CV2 (space group P-3m1), -1% biaxial strain in the (11-20) plane
functional: v2-sregTM
remark: doubtful: the average over energy may be far from the value at the Fermi level itself, and can even change the other way
density of states within about 0.2 eV of the Fermi energy: 0.453 states/eV per atom

CsRbPtC₂ (space group No. 156)
functional: HSE06
V/N: 28.2 Å^3/atom

Nb3As2 (space group P4/m)
functional: BEEF-vdW
density of states within about 0.4 eV of the Fermi energy: 0.601 states/eV per atom

ScAgZnAl (space group F-43m)
functional: MACE-MPA-0 (machine-learned potential)
remark: without LO-TO splitting
highest optical phonon frequency at Γ: 226 cm-1

LiVSe2 (space group P-3m1), at 4 GPa
functional: PBEsol
theoretical band gap E_g: 0.00 eV

wurtzite manganese monosulfide, external pressure of 1.5 GPa
functional: PBEsol
remark: not the ground state
length of lattice vector a: 3.893 angstrom
unit-cell edge length c: 6.277 angstrom
theoretical density: 3.507 g/cm^3
average nearest-neighbor distance: 2.372 angstrom
shortest Mn–X distance (X in the first shell): 2.372 angstrom
largest Mn–ligand distance in the first coordination shell: 2.380 angstrom
lab value: MnS (wurtzite, P63mc) at ambient pressure: density = 3.248 g/cm³; MnS (γ, zincite type, P63mc) at ambient pressure: a = 3.976, c = 6.432 Å

YAgAl (space group No. 194), in the YZnAl lattice
functional: LDA
density of states within about 0.2 eV of the Fermi energy: 0.711 states/eV per atom

LuMn₂Al₅ (space group No. 139)
functional: r²SCAN
formation energy: -0.37 eV atom⁻¹

Co₈Pt (space group No. 139)
functional: HSE12s
remark: doubtful: it relaxed to a cell whose proportions differ from the given one's by over 8%
V/N: 13.1 Å^3/atom

MgCd₂Te₃ (space group No. 44)
functional: r²SCAN
compression modulus: 40 GPa

Au₂InO₄ (space group No. 88)
functional: PBEsol
theoretical band gap E_g: 0.00 eV

Ga₃Sc₅N₇P (space group No. 156), in the Ga₃Al₅N₇P lattice
functional: SG4
density of states within about 0.4 eV of the Fermi energy: 0.247 states/eV per atom

Cr₂Rh₂CoNi (space group No. 6)
functional: PET-OMat-S (machine-learned potential)
lowest optical phonon frequency at Γ (imaginary shown as negative): 153.1 cm-1

BaSrSn₂Se₄ (space group No. 10)
functional: PET-MAD-S 1.6 (machine-learned potential)
G_VRH: 26.62 GPa
E_Hill: 66.65 GPa
Poisson's ratio ν_H in the Hill approximation: 0.252
polycrystalline longitudinal elastic wave velocity v_l: 3.912 km/s
isotropic aggregate V_S: 2.253 km/s
elastic Debye temperature θ_D: 237.6 K

Sn₂Ge₅Te₇ (space group No. 166), -2% uniaxial deformation along [0001]
functional: r²SCAN
elastic strain energy: 2.440 meV per atom
uniaxial tensile stress (negative in compression): -1.343 GPa

Fe3Si (space group Fm-3m)
functional: WC
density of states within about 0.2 eV of the Fermi energy: 0.965 states/eV per atom
Fermi velocity averaged over the Fermi surface: 1.838 10⁵ m/s
DOS spin polarization near E_F: 26.16 %
maximum local spin moment: 2.374 μB
lab value: ordered moment = 2.2 μB (for Fe)